CsFeO$_2$ (space group No. 122), transition: Néel by r2SCAN fit to orders -> Curie-Weiss temperature by the fit to orders -2151 K, magnon bandwidth by the fit to orders 197 meV, magnon speed by the fit to orders 62.7 km/s
potassium borofluoride (space group No. 160) by PBE0 -> volume 15.0 Å³ per atom [experimental value: KBF4 (Pnma): volume = 13.97 Å³/atom (diffraction)]
WC-type zirconium monosulfide by r²SCAN -> density 5.72 g/cm³, energy above competing phases -196 meV/atom, cohesive energy 6.18 eV/atom, states at Fermi level 0.07 per eV per atom
Ba$_2$FeTiO$_6$ (space group No. 139) by r2SCAN+U -> calculated band gap 0.00 eV
MgMnS$_2$ (space group No. 166) by r²SCAN -> bulk modulus 81 GPa
TlLuSCl2 (space group Pnma) by r2SCAN+rVV10 -> density 6.16 g/cm³, cohesive energy 4.52 eV/atom
MnO(SO$_4$) (space group No. 15) by r2SCAN+rVV10 -> calculated least direct gap 1.01 eV
Cs$_3$NiGeO$_5$ (space group No. 9) by r2SCAN+U -> density 4.53 g/cm³, energy above competing phases 54 meV/atom
POIBr$_2$ (space group No. 62) by r2SCAN+D4 -> energy of formation -0.76 eV per atom
Sr3Ga2As4 (space group C2/c) by r2SCAN+rVV10 -> volume 26.7 Å³ per atom
Mg$_2$NiRu$_3$Sb$_2$ (space group No. 115) by r²SCAN -> volume 15.1 Å³ per atom
magnesium thioaluminate (space group No. 166) by r²SCAN -> net moment 0.00 μB per atom
beta-lithium tetrathiophosphate by DD-r2SCANH -> calculated band gap 4.54 eV
MnSnO3 (space group R3c) by r2SCAN+rVV10 -> largest atomic moment 4.09 μB, magnetisation 0.00 T, lead of parallel spins over the best other order -33 meV per magnetic atom
cobalt(IV) oxide (space group No. 12) by r²SCAN -> largest atomic moment 0.87 μB, magnetisation 0.00 T, lead of parallel spins over the best other order -31.4 meV per magnetic atom
Li$_4$Zn$_2$Fe$_3$S$_7$ (space group No. 5) by r²SCAN -> energy of formation -0.92 eV per atom